Simulation summary

DFT (PBE) gives TiNbSe4 [P-4m2] a theoretical density of 5.782 g/cc, a ⟨dNN⟩ of 2.602 Å, a cell parameter a of 4.483 Å, a cell length c of 6.525 Å and a mean Se-site bond distance (CN = 2) of 2.602 Å.

PBE+D3(BJ) gives Sn₃CdO₄ [No. 38] a theoretical density of 6.428 g/cc, a ⟨dNN⟩ of 2.192 Å, a cell parameter a of 3.963 Å, a cell length b of 7.503 Å, a cell length c of 9.254 Å and a mean Cd-site bond distance (CN = 4) of 2.280 Å.

DFT (PBEsol) gives YHg [No. 221] a theoretical density of 9.755 g/cc, a ⟨dNN⟩ of 3.175 Å, a cell parameter a of 3.666 Å and a mean Hg-site bond distance (CN = 8) of 3.175 Å. When it is measured, a = 3.68 Å (diffraction).

DFT (PBEsol) predicts that Al₂Ga₂PAs₃ [No. 160] has a theoretical density of 4.207 g/cc, a ⟨dNN⟩ of 2.420 Å, a cell parameter a of 3.973 Å, a cell length c of 38.90 Å and a mean Al-site bond distance (CN = 4) of 2.423 Å.

DFT (PBEsol) predicts that Mg3Cd [Pm-3m] (+2.4% uniaxial strain along [001]) has a theoretical density of 3.584 g/cc, a ⟨dNN⟩ of 3.086 Å, a distance from magnesium to the closest atom in its first coordination shell of 3.086 Å, a distance from magnesium to the furthest atom in its first coordination sphere of 3.137 Å and a ⟨ε⊥⟩ of -0.889 %.

DFT (PBE) predicts that InGaAl₂P₄ [No. 115] has a theoretical density of 3.399 g/cc, a ⟨dNN⟩ of 2.411 Å, a cell parameter a of 3.967 Å, a cell length c of 11.25 Å and a mean P-site bond distance (CN = 4) of 2.433 Å.

DFT (PBEsol) predicts that Ge₂Sc₂Se₂Te₃ [No. 8] has a theoretical density of 5.533 g/cc, a ⟨dNN⟩ of 2.716 Å, a cell parameter a of 12.75 Å, a cell length b of 5.684 Å, a cell length c of 8.994 Å and a β angle of the conventional unit cell of 134.4 deg.

DFT (PBE) predicts that AgCuNiSn [No. 216] (under biaxial strain of +0.5% in the (001) plane) has a theoretical density of 9.391 g/cc, a ⟨dNN⟩ of 2.716 Å, a distance from nickel to the closest atom in its first coordination shell of 2.716 Å and a distance from nickel to the furthest atom in its first coordination sphere of 2.716 Å.